First-principles data

[GFN1-xTB (tight binding)] TiPt₂S₂Se₄, nanosheet, uniaxial strain of -1% parallel to the shortest primitive vector (remark: doubtful): electron effective mass = 5.66 m_0
[RPBE] WMo [Cmmm, orthorhombic]: density of states within about 0.2 eV of the Fermi energy = 0.548 states/eV per atom
[PBEsol] Hf₃VO₈ [Immm, orthorhombic]: largest single-site spin moment (m_max) = 0.981 μ_B
[GFN1-xTB (tight binding)] titanium (Ti) [P6/mmm, hexagonal]: modulus of rigidity (Hill average) = 40.62 GPa, modulus of elasticity (Hill average) = 111.3 GPa, E − E_hcp = 153.8 meV per atom, νH = 0.370, vL (polycrystal) = 6.723 km s⁻¹, vt (polycrystal) = 3.055 km s⁻¹; vs lab value: shear modulus = 60 GPa (polycrystal, resonant ultrasound), Young's modulus = 152 GPa (polycrystal, resonant ultrasound); Ti (P63/mmc): Poisson's ratio = 0.34 (>99% pure), longitudinal speed of sound = 6100 m/s (typical value), transverse speed of sound = 3.12 km/s (at room temperature)
[PBE] GaAl4P5 [Imm2], at 1 GPa: theoretical smallest valence-to-conduction band gap at the same k-point = 1.675 eV
[PBEsol+D3(BJ)] indium fluoride (InF₃) [R3̄c, rhombohedral] (remark: doubtful): hole conductivity effective mass (directional harmonic mean) = 3.026 m_0
[PBEsol] bcc niobium: K0 = 185 GPa; vs lab value: bulk modulus = 170.3 GPa (bcc)
[PBE+D3(BJ)] Ga₃NSe₃ [P6̄2m, hexagonal], P = 1.5 GPa: cell parameter a = 7.441 Å, lattice parameter c = 3.664 Å, density = 4.349 g/cm^3, ⟨dNN⟩ = 2.051 Å, shortest Ga–X distance (X in the first shell) = 1.844 Å, d_max from Ga to its first coordination shell = 1.844 Å